When Ba1 Ir1 P2 Rh1 [I$\bar{4}$m2] is calculated with PET-OMat-S (machine-learned potential), the K$_0$ is 87 GPa.
When Al6 Ba5 [P$\bar{6}$m2] is calculated with DFT-r2SCAN, the K$_0$ is 29 GPa.
In the lab, SnS (Pnma) shows a bulk modulus of 36.6 GPa (synchrotron powder XRD under pressure). We ran DFT-PBEsol on SnS [P-6m2] and found that its K$_0$ is 53 GPa.
When Li3 Mg1 Ru4 Zn4 [Cm] is calculated with PET-OMat-S (machine-learned potential), the K$_0$ is 112 GPa.
We ran DFT-r2SCAN on Al2 Ga3 Zr3 [Pmmm] and found that its K$_0$ is 106 GPa.
When Cd3 Hg1 S3 Se1 [Amm2] is calculated with DFT-PBEsol, the K$_0$ is 59 GPa.
We ran EAM (force field) on Pt1 W8 [I4/mmm] and found that its K$_0$ is 284 GPa.
When Mo1 O4 Pd1 [P2/c] is calculated with PET-OMat-S (machine-learned potential), the K$_0$ is 114 GPa.
When Ge1 V8 [I4/mmm] is calculated with DFT-PBEsol, the K$_0$ is 194 GPa.
When Ag1 Co4 Ti3 [R$\bar{3}$m] (same cell size and shape as Ti$_3$Co$_4$Cu) is calculated with DFT-r2SCAN, the K$_0$ is 242 GPa.
We ran DFT-PBEsol on Sc4Sb2SiP [P-3m1] and found that its K$_0$ is 81 GPa.
We ran EAM (force field) on Cu7 Ti5 [P$\bar{3}$m1] and found that its K$_0$ is 116 GPa.
When FrAuCu2S2 [C2/m] is calculated with DFT-r2SCAN, the K$_0$ is 16 GPa.
We ran MACE-MPA-0 (machine-learned potential) on Ga3 Ru5 [Cmmm] and found that its K$_0$ is 241 GPa.
We ran SOGGA on As1 Ba1 K1 [F$\bar{4}$3m] (same cell size and shape as KBaSb) and found that its K$_0$ is 12 GPa.
We ran MACE-MPA-0 (machine-learned potential) on Ag3 Hf1 Na1 S4 [P$\bar{4}$3m] and found that its K$_0$ is 32 GPa.
When Sc4CAs2 [I4/mmm] (on the lattice of Sc4CSb2) is calculated with DFT-PBEsol, the K$_0$ is 50 GPa.
We ran DFT-PBEsol on Ca1 Ge2 Pd1 Rh1 [I$\bar{4}$m2] and found that its K$_0$ is 108 GPa.
When Ca1 Cu2 Ge1 S2 Te2 [P1] is calculated with SevenNet-l3i5 (machine-learned potential), the K$_0$ is 44 GPa.
When Ag2 Co1 Sc3 [P4/mmm] is calculated with PET-OMat-S (machine-learned potential), the K$_0$ is 88 GPa.
We ran PET-OMAD-S (machine-learned potential) on Ag7 Al1 [Pmmm] and found that its K$_0$ is 112 GPa.
When tin diselenide [R$\bar{3}$m] (same cell size and shape as ZrSe$_2$) is calculated with HSE06+D3, the K$_0$ is 27 GPa.
We ran MACE-MPA-0 (machine-learned potential) on Cd2 Se3 Zn1 [P3m1] and found that its K$_0$ is 44 GPa.
When Cr1 Ir6 Zr1 [P4/mmm] is calculated with MACE-MPA-0 (machine-learned potential), the K$_0$ is 295 GPa.